Calculated properties

Task: estimate the PET-MAD-S 1.6 (machine-learned potential) result for HfNb₃N₄ (space group C2/m, no. 12).
Answer: softest optical mode frequency at q = 0 (negative if unstable) 130.1 cm⁻¹

Task: estimate the MACE-MPA-0 (machine-learned potential) result for Ti₃Hf₃C₄ (space group P3m1, no. 156).
Answer: softest optical mode frequency at q = 0 (negative if unstable) -41.49 cm⁻¹

Task: estimate the LDA+SOC result for KLaI4 (space group P4/mmm).
Answer: θ_D^el 137.7 K

Q: What does SevenNet-0 (machine-learned potential) give for CaIrAlO₆ (space group P3̄1c, no. 163)?
A: The bulk modulus B_0 is 89 GPa.

Task: estimate the DD-RSH-CAM result for SrMnSO6 (space group P312).
Answer: net magnetic moment μ 0.33 μB per atom

Task: estimate the GGA-PBEsol result for CoAu₂SnIn (space group P3m1, no. 156) (spins alternating (0001) planes).
Answer: volume 18.7 Å^3/atom

Q: What does r²SCAN give for PtPd₂NiGe₄ (space group Pm, no. 6) (+4.5% uniaxial strain along [001], other dimensions held)?
A: The density of states N(E) averaged over approximately E_F ± 0.2 eV is 0.329 states/eV per atom, the strain energy is 17.47 meV per atom and the uniaxial normal stress (compression negative) is 7.682 GPa.

Experimentally, BaAl2B2O7 (R32) has an optical gap of 6.19 eV.
Task: estimate the HSEsol result for BaAl₂B₂O₇ (space group Cmcm, no. 63).
Answer: calculated lowest direct bandgap 6.998 eV